formula & symmetry & system & expt. & method & remark & result \\
\hline
Fe$_{4}$MoTa & P-3m1 & ε$_{biax}$ = -1.2% in the (0001) plane & - & PBEsol+DMFT & - & calculated bandgap energy 0.0 eV \\
CrSeO$_{6}$ & P4/mmm & - & - & LAK & - & near-Fermi-level density of states (DOS, window half-width ≈ 0.2 eV) 0.452 states/eV per atom \\
Ruddlesden-Popper Zr$_{3}$Ba$_{4}$S$_{10}$ & I4/mmm & uniaxial strain ε = +1.5% along [110] & - & HSE06 & - & average transverse strain -0.428 % \\
Al$_{7}$MgCaSr & P-4m2 & at a pressure of 8 GPa & - & r2SCAN & - & a 4.212 angstrom; lattice parameter c 22.30 angstrom; D$_{calc}$ 2.861 g/cm³; mean nearest-neighbour distance 2.681 angstrom; shortest Ca–X distance (X in the first shell) 3.208 angstrom; maximum distance from Ca to its first-shell neighbors 3.531 angstrom \\
Mo$_{3}$HfN$_{4}$ & C2/m & [001] axis strained by -3%, remaining dimensions unchanged & - & PET-OMAD-S (machine-learned potential) & - & strain energy 14.95 meV/atom; uniaxial stress (tension positive) -16.05 GPa \\
Th$_{4}$N$_{2}$Bi$_{2}$SO & C222 & ε$_{biax}$ = +0.5% in the (100) plane & - & PBEsol & - & volume per atom 23 Å3/atom \\
Cu2Sb-type MnAlGe & P4/nmm & -0.5% uniaxial strain along [100] & unstrained MnAlGe (P4/nmm): volume 15.15 Å³/atom (diffraction) & PET-OMat-S (machine-learned potential) & - & volume per atom 15 Å3/atom \\
GaVO$_{3}$ & R3c & - & - & MACE-MPA-0 (machine-learned potential) & - & Hill shear modulus 67.91 GPa; E$_{VRH}$ 182.1 GPa; c$_{11}$ 328.1 GPa; c$_{12}$ 176.8 GPa; c$_{13}$ 126.2 GPa; c$_{33}$ 239.8 GPa \\
Sn$_{2}$Ag$_{2}$SiGeSe$_{8}$ & C2 & ε$_{biax}$ = -3% in the (010) plane & - & HSE06 & - & near-Fermi-level density of states (DOS, window half-width ≈ 0.4 eV) 0.352 states/eV per atom \\
AgC$_{5}$N$_{6}$H$_{3}$ & P2$_{1}$/c & uniaxial strain ε = +2.4% along [001] & unstrained AgC5N6H3 (P21/c): volume 10.72 Å³/atom (273 K, diffraction) & MS0 & - & volume per atom 11 Å3/atom \\
Ca$_{5}$B$_{3}$O$_{9}$F & Cm & [100], [010] shear strain component = +2.25% & - & r2SCAN & - & calculated bandgap energy 4.9 eV \\
ReSeTe & P6$_{3}$mc & - & - & r2SCAN & - & calculated bandgap energy 0.0 eV \\
K$_{5}$H$_{4}$F & R-3m & - & - & TPSS & - & volume per atom 22 Å3/atom \\
ordered Sn$_{1.25}$Si$_{0.75}$Pb & P3m1 & ε$_{biax}$ = +1.5% in the (11-20) plane & - & r2SCAN & - & near-Fermi-level density of states (DOS, window half-width ≈ 0.4 eV) 0.212 states/eV per atom; strain energy 3.963 meV/atom; mean in-plane stress σ$_{∥}$ (positive = tensile) 1.246 GPa \\
Sn$_{2}$Cu$_{3}$Co$_{3}$ & Amm2 & - & - & PET-OMat-S (machine-learned potential) & without LO-TO splitting & highest optical phonon frequency at Γ 237 cm⁻¹ \\
SnZrTiS$_{6}$ & R3 & - & - & rev-vdW-DF2 & doubtful: the gap is so narrow that the bands may be inverted & harmonic mean of the directional hole effective masses 0.649 m0 \\
TiHf$_{3}$C$_{2}$S$_{2}$ & P-3m1 & - & - & PBEsol & - & volume per atom 14 Å3/atom \\
Sr5N2Se2 & C2/m & - & - & MGGAC & - & electron effective mass 0.34 m0 \\
Hf4ZrN4 & I4/m & - & - & PET-MAD-S 1.6 (machine-learned potential) & - & c$_{44}$ 111.3 GPa; VRH Poisson's ratio 0.234; aggregate compressional wave velocity V$_{P}$ 5.649 km s⁻¹; aggregate shear-wave velocity V$_{S}$ 3.330 km s⁻¹; Θ$_{D}$ (elastic) 467.5 K \\
SrCaIrRh3 & R3m & - & - & optB88-vdW & - & near-Fermi-level density of states (DOS, window half-width ≈ 0.2 eV) 1.050 states/eV per atom \\
Ge$_{2}$C$_{3}$ & Imm2 & - & - & rev-vdW-DF2 & - & E$_{f}$ 0.7 eV atom⁻¹ \\
Pd5Pt4 & C2/m & - & - & PBEsol & - & volume per atom 15 Å3/atom \\
Ga4AlAs5 & I-4 & +0.5% biaxial strain in the (001) plane & - & GFN1-xTB (tight binding) & without LO-TO splitting & highest optical phonon frequency at Γ 314 cm⁻¹ \\
HgZn$_{2}$S$_{2}$Te & I-4m2 & at a pressure of 1.5 GPa & - & HSE06 & - & electron effective mass 0.13 m0 \\